Calculated properties

r2SCAN run on monoclinic CdLiNaO2 (space group C2/m, no. 12), +2.25% biaxial strain in the (001) plane finished: theoretical smallest direct gap = 1.471 eV
CAM-B3LYP run on orthorhombic PbSe4Sn3 (space group Cmmm, no. 65) finished: theoretical smallest direct gap = 2.259 eV
HSE06 run on monoclinic GaI4In2Na (space group P2/m, no. 10), -0.75% uniaxial strain along [001] finished: theoretical smallest direct gap = 1.920 eV
PBEsol run on rhombohedral Cl6In2LaNa (space group R3, no. 146) finished: theoretical smallest direct gap = 3.368 eV
LDA run on CdTe, +1.6% uniaxial strain along [110] finished: theoretical smallest direct gap = 0.525 eV [lab value: unstrained CdTe (F-43m): band gap = 1.5 eV (bulk)]
HISS+SOC run on monoclinic Cd2S3SeZn2 (space group Pm, no. 6) finished: theoretical smallest direct gap = 2.793 eV
B1WC run on Ga2S2Te (space group Cc), -1.5% uniaxial strain along [100] finished: theoretical smallest direct gap = 2.667 eV
optB88-vdW+U run on Si2ZrTiO8 (space group Imm2) finished: theoretical smallest direct gap = 2.390 eV
GW (G0W0 from PBE) run on wurtzite GaP, at 2 GPa finished: theoretical smallest direct gap = 2.099 eV [lab value: GaP (P63mc): band gap = 2.19 eV (nanostructure, film, 10 K, photoluminescence excitation)]
HSE06 run on cubic Au2S (space group Pn-3m, no. 224), +1.6% uniaxial strain along [111], other dimensions held finished: theoretical smallest direct gap = 3.055 eV, energy relative to the unstrained cell = 1.555 meV/atom, uniaxial stress, positive in tension = 1.294 GPa
HSE06 run on MgLa2GeO6 (space group R-3), +1% uniaxial strain along [11-20] (remark: doubtful: the cells may differ in a second way, such as a distortion that only some of them made, so their differences needn't come from the stated change) finished: theoretical smallest direct gap = 5.614 eV, energy relative to the unstrained cell = 0.681 meV/atom
HSE06 run on rhombohedral CdHgSeTe (space group R3m, no. 160) finished: theoretical smallest direct gap = 0.189 eV
GLLB-SC run on γ-GaSe (space group R3m, no. 160), +3% shear strain between [11-20] and [1-100] finished: theoretical smallest direct gap = 1.823 eV [lab value: unstrained GaSe (R3m): band gap = 2.0 eV]
PBE0-1/3 run on tetragonal SiS2 (space group I-42d), -0.8% biaxial strain in the (001) plane finished: theoretical smallest direct gap = 5.621 eV, energy relative to the unstrained cell = 0.333 meV/atom, mean in-plane stress, positive in tension = -0.232 GPa
vdW-DF3-opt2 run on orthorhombic InNO2Zn2 (space group Cmc21, no. 36) finished: theoretical smallest direct gap = 0.308 eV
DD-RSH-CAM run on tetragonal Ag2CaSiTe4 (space group I-42m, no. 121) finished: theoretical smallest direct gap = 2.255 eV
BEEF-vdW run on monoclinic Sc2Te3 (space group C2/c, no. 15) (remark: doubtful: the gap is so narrow that the bands may be crossed or inverted) finished: theoretical smallest direct gap = 0.499 eV
HSE03 run on orthorhombic AlInPSb (space group Pmm2, no. 25), at 3 GPa finished: theoretical smallest direct gap = 0.819 eV
HSE06 run on rhombohedral AsCdInS (space group R3m, no. 160), +1.5% uniaxial strain along [0001] finished: theoretical smallest direct gap = 0.793 eV, energy relative to the unstrained cell = 1.506 meV/atom, uniaxial stress, positive in tension = 1.294 GPa
TM run on Zn2GaAl3O8 (space group R-3m), +2.4% biaxial strain in the (0001) plane finished: theoretical smallest direct gap = 3.312 eV
HSE06 run on M'-O4TaY, +1% biaxial strain in the (100) plane finished: theoretical smallest direct gap = 6.109 eV [lab value: unstrained O4TaY (C2/c): optical gap = 5.0 eV (single crystal, absorption edge from Tauc plots of polarized transmittance)]
sX-LDA run on trigonal LaO3Y (space group P3m1, no. 156), -0.75% biaxial strain in the (0001) plane finished: theoretical smallest direct gap = 5.772 eV
QSGW run on orthorhombic Al3BP4 (space group Pmm2, no. 25) finished: theoretical smallest direct gap = 1.986 eV
HSE06+D3 run on trigonal HfPtS4 (space group P-3m1, no. 164), +2% biaxial strain in the (0001) plane finished: theoretical smallest direct gap = 2.098 eV, energy relative to the unstrained cell = 10.11 meV/atom, mean in-plane stress, positive in tension = 3.936 GPa